Compound & Symmetry & Case & Functional & Calculated smallest direct gap [eV] & lab value \\
\hline
baddeleyite (zirconia) & - & - & PBE0@PBE & 6.368 & smallest direct gap = 5.3 eV (monoclinic, electron energy loss spectroscopy) \\
half-Heusler TiCoSb & F-43m & -2.4% biaxial strain in the (111) plane & GW (G₀W₀@PBE) & 2.030 & - \\
monoclinic ordered Hf$_{0.25}$Ti$_{0.75}$O$_{2}$ & C2/m & - & GW (G₀W₀@PBEsol) & 3.363 & - \\
galena (lead sulfide) & Fm$\bar{3}$m & - & hybrid DFT (HSE06) & 0.880 & smallest direct gap = 0.41 eV (rocksalt, 300 K, direct) \\